Computed values

When Ag5Si (space group C2/m, #12) is calculated with r²SCAN, the theoretical density is 9.286 g/cm³, the ⟨d_NN⟩ is 2.639 Å, the lattice parameter a is 9.351 Å, the cell parameter along the b axis is 4.404 Å, the unit-cell parameter c is 5.637 Å and the interaxial angle β in the conventional cell is 119.0 °.

We ran HSE06 on CdGeCl6 (space group R-3) and found that its theoretical density is 3.479 g/cm³, its ⟨d_NN⟩ is 2.351 Å, its lattice parameter a is 6.239 Å, its unit-cell parameter c is 16.90 Å and its avg. NN distance at the Ge site (6 neighbors) is 2.305 Å.

When Pb4SrO5 (space group C2/m, #12) is calculated with PBEsol, the theoretical density is 9.534 g/cm³, the ⟨d_NN⟩ is 2.500 Å, the lattice parameter a is 12.14 Å, the cell parameter along the b axis is 3.652 Å, the unit-cell parameter c is 8.974 Å and the interaxial angle β in the conventional cell is 119.3 °.

When MnW5 (space group Cmmm, #65) is calculated with PBEsol, the theoretical density is 18.00 g/cm³, the ⟨d_NN⟩ is 2.655 Å, the lattice parameter a is 4.388 Å, the cell parameter along the b axis is 13.09 Å, the unit-cell parameter c is 3.127 Å and the avg. NN distance at the Mn site (8 neighbors) is 2.670 Å.

We ran r²SCAN on CuMoZr6 (space group Pmmm, #47) and found that its theoretical density is 7.129 g/cm³, its ⟨d_NN⟩ is 2.924 Å, its lattice parameter a is 3.350 Å, its cell parameter along the b axis is 6.532 Å, its unit-cell parameter c is 7.524 Å and its mean radius of the first coordination shell around the zirconium site is 3.180 Å.

When AlPd3Mn2 (space group P4mm, #99) (spins alternating (101) planes) is calculated with PBEsol, the theoretical density is 8.959 g/cm³ and the ⟨d_NN⟩ is 2.602 Å.

We ran r²SCAN on Ir4Rh4Zn4Al3Ga (space group P-42m) and found that its theoretical density is 12.37 g/cm³, its ⟨d_NN⟩ is 2.576 Å, its lattice parameter a is 5.978 Å, its unit-cell parameter c is 5.985 Å and its avg. NN distance at the Ga site (14 neighbors) is 2.758 Å.

When MoTe2 (space group P6_3mc, #186) is calculated with r²SCAN+rVV10, the theoretical density is 7.650 g/cm³, the ⟨d_NN⟩ is 2.737 Å, the lattice parameter a is 3.517 Å, the unit-cell parameter c is 14.23 Å and the avg. NN distance at the Mo site (6 neighbors) is 2.737 Å. Experimentally, MoTe2 (P63/mmc) has a density of 7.7 g/cm³.

When Bi3AuPd4Ba2 (space group P-4m2, #115) is calculated with r²SCAN, the theoretical density is 9.922 g/cm³, the ⟨d_NN⟩ is 2.926 Å, the lattice parameter a is 4.875 Å, the unit-cell parameter c is 10.73 Å and the mean radius of the first coordination shell around the bismuth site is 2.767 Å.

We ran r²SCAN+rVV10 on SnTi2NbS8 (space group P3m1, #156) and found that its theoretical density is 3.785 g/cm³, its ⟨d_NN⟩ is 2.471 Å, its lattice parameter a is 3.472 Å, its unit-cell parameter c is 23.69 Å and its avg. NN distance at the Nb site (6 neighbors) is 2.495 Å.

We ran r²SCAN on PtTe (space group P63/mmc) and found that its theoretical density is 12.25 g/cm³, its ⟨d_NN⟩ is 2.816 Å, its lattice parameter a is 4.240 Å, its unit-cell parameter c is 5.620 Å and its avg. NN distance at the Pt site (6 neighbors) is 2.818 Å. Experimentally, PtTe (P63/mmc) has a = 4.111, c = 5.446 Å (NiAs type).

We ran r²SCAN+rVV10 on Sn3W2S6Se4 (space group P3m1, #156) and found that its theoretical density is 6.138 g/cm³, its ⟨d_NN⟩ is 2.543 Å, its lattice parameter a is 3.570 Å, its unit-cell parameter c is 30.20 Å and its avg. NN distance at the W site (6 neighbors) is 2.526 Å.

We ran r²SCAN on SnMgCu4 (space group C2/m, #12) and found that its theoretical density is 7.660 g/cm³, its ⟨d_NN⟩ is 2.582 Å, its lattice parameter a is 9.008 Å, its cell parameter along the b axis is 3.385 Å, its unit-cell parameter c is 5.959 Å and its interaxial angle β in the conventional cell is 108.6 °.

When BaAgN (space group C2/c) is calculated with r²SCAN, the theoretical density is 6.301 g/cm³, the ⟨d_NN⟩ is 2.323 Å, the lattice parameter a is 15.28 Å, the cell parameter along the b axis is 5.825 Å, the unit-cell parameter c is 9.504 Å and the interaxial angle β in the conventional cell is 104.3 °.

When CoHfLiGe (space group F-43m, #216) is calculated with PBEsol, the theoretical density is 10.05 g/cm³, the ⟨d_NN⟩ is 2.572 Å, the lattice parameter a is 5.940 Å and the avg. NN distance at the Co site (8 neighbors) is 2.572 Å.

When C14H14Cl2N2OHg (space group P-1, #2) is calculated with HSE06+D3, the theoretical density is 2.183 g/cm³, the ⟨d_NN⟩ is 1.252 Å, the lattice parameter a is 7.776 Å, the cell parameter along the b axis is 9.249 Å, the unit-cell parameter c is 10.62 Å and the avg. NN distance at the Hg site (4 neighbors) is 2.398 Å. In the lab, it shows a = 7.972, b = 9.355, c = 10.602 Å (single crystal, 293 K, single-crystal X-ray diffraction, on the paper's own axes).

When Al3In4Sb2As5 (space group R3m, #160) is calculated with r²SCAN, the theoretical density is 4.932 g/cm³, the ⟨d_NN⟩ is 2.576 Å, the lattice parameter a is 4.282 Å, the unit-cell parameter c is 73.69 Å and the avg. NN distance at the Sb site (4 neighbors) is 2.704 Å.

When Ga4Cu3NiCa2 (space group P-4m2, #115) is calculated with r²SCAN, the theoretical density is 5.909 g/cm³, the ⟨d_NN⟩ is 2.572 Å, the lattice parameter a is 4.063 Å, the unit-cell parameter c is 10.36 Å and the mean radius of the first coordination shell around the copper site is 2.459 Å.

We ran r²SCAN on CoCu2GeSe4 (space group I-42m, #121) (remark: not the ground state) and found that its theoretical density is 5.591 g/cm³, its ⟨d_NN⟩ is 2.394 Å, its lattice parameter a is 5.547 Å, its unit-cell parameter c is 11.09 Å and its avg. NN distance at the Co site (4 neighbors) is 2.414 Å. Measurements on it find a density of 5.57 g/cm³ (tetragonal, X-ray density).

When PbZrSn2O6 (space group P4mm, #99) is calculated with r²SCAN, the theoretical density is 7.416 g/cm³, the ⟨d_NN⟩ is 2.130 Å, the lattice parameter a is 4.121 Å, the unit-cell parameter c is 8.330 Å and the avg. NN distance at the Zr site (5 neighbors) is 2.067 Å.

We ran HSE06 on Hf4Rh4Sb3As (space group P-43m) and found that its theoretical density is 11.02 g/cm³, its ⟨d_NN⟩ is 2.664 Å, its lattice parameter a is 6.180 Å and its avg. NN distance at the Hf site (4 neighbors) is 2.676 Å.

We ran PBEsol on CaSr2NP (space group Imma, #74) and found that its theoretical density is 3.688 g/cm³, its ⟨d_NN⟩ is 2.550 Å, its lattice parameter a is 7.065 Å, its cell parameter along the b axis is 9.283 Å, its unit-cell parameter c is 7.149 Å and its avg. NN distance at the P site (11 neighbors) is 3.409 Å.

When Pd2Co3Si5 (space group C2/m, #12) is calculated with r²SCAN, the theoretical density is 6.988 g/cm³, the ⟨d_NN⟩ is 2.305 Å, the lattice parameter a is 11.71 Å, the cell parameter along the b axis is 3.612 Å, the unit-cell parameter c is 6.039 Å and the interaxial angle β in the conventional cell is 99.46 °.

When Co5Ni2Pt2Ru (space group P4mm, #99) is calculated with PBEsol, the theoretical density is 12.66 g/cm³, the ⟨d_NN⟩ is 2.441 Å, the lattice parameter a is 2.970 Å, the unit-cell parameter c is 13.44 Å and the avg. NN distance at the Co site (14 neighbors) is 2.659 Å.

We ran r²SCAN on MoW2O6 (space group P-31m, #162) and found that its theoretical density is 9.508 g/cm³, its ⟨d_NN⟩ is 1.976 Å, its lattice parameter a is 4.814 Å, its unit-cell parameter c is 4.870 Å and its avg. NN distance at the W site (6 neighbors) is 2.054 Å.

When AlGaY4N6 (space group C2/m, #12) is calculated with HSE06, the theoretical density is 5.811 g/cm³, the ⟨d_NN⟩ is 2.229 Å, the lattice parameter a is 5.819 Å, the cell parameter along the b axis is 9.740 Å, the unit-cell parameter c is 5.821 Å and the interaxial angle β in the conventional cell is 111.7 °.

We ran PBEsol on Co2Ni2Ru3 (space group C2/m, #12) and found that its theoretical density is 10.88 g/cm³, its ⟨d_NN⟩ is 2.484 Å, its lattice parameter a is 10.95 Å, its cell parameter along the b axis is 2.572 Å, its unit-cell parameter c is 6.288 Å and its interaxial angle β in the conventional cell is 111.9 °.

We ran PBEsol on ScNdAs (space group I4/mmm, #139) and found that its theoretical density is 6.361 g/cm³, its ⟨d_NN⟩ is 2.923 Å, its lattice parameter a is 4.170 Å, its unit-cell parameter c is 15.86 Å and its avg. NN distance at the As site (9 neighbors) is 2.985 Å.

We ran r²SCAN+D3(BJ) on C12H8AgN5Se3 (space group C2, #5) and found that its theoretical density is 2.532 g/cm³, its ⟨d_NN⟩ is 1.288 Å, its lattice parameter a is 24.97 Å, its cell parameter along the b axis is 6.351 Å, its unit-cell parameter c is 4.696 Å and its interaxial angle β in the conventional cell is 93.03 °.

When Sn6S2PoTe3 (space group C2/m, #12) is calculated with r²SCAN, the theoretical density is 6.250 g/cm³, the ⟨d_NN⟩ is 2.942 Å, the lattice parameter a is 7.556 Å, the cell parameter along the b axis is 13.48 Å, the unit-cell parameter c is 7.611 Å and the interaxial angle β in the conventional cell is 110.3 °.

We ran PBEsol on GaAuTi (space group P-6m2, #187) and found that its theoretical density is 10.87 g/cm³, its ⟨d_NN⟩ is 2.634 Å, its lattice parameter a is 4.343 Å, its unit-cell parameter c is 5.885 Å and its avg. NN distance at the Ti site (14 neighbors) is 2.913 Å.

When Ga6InP4Sb3 (space group Cm, #8) is calculated with r²SCAN, the theoretical density is 4.979 g/cm³, the ⟨d_NN⟩ is 2.437 Å, the lattice parameter a is 13.66 Å, the cell parameter along the b axis is 4.092 Å, the unit-cell parameter c is 12.25 Å and the interaxial angle β in the conventional cell is 95.51 °.